Calculated properties

r²SCAN predicts that BaInSnH in P3m1 has a calculated smallest direct gap of 0.618 eV.
WC gives ordered Mg0.75Hg0.25Te in P-43m (under 6 GPa pressure) a calculated smallest direct gap of 1.302 eV.
r²SCAN+D3(BJ)-ATM gives MgBi4O8 in P-1 ((001) plane strained biaxially by +2%, remaining dimensions unchanged) a calculated smallest direct gap of 1.192 eV.
HSE06 gives ordered Cd0.25Zn0.75Se in Amm2 a calculated smallest direct gap of 2.141 eV. In experiments on Cd0.25Zn0.75Se (alloy, F-43m), the band gap is 2.46 eV (film, 15 K, photoluminescence).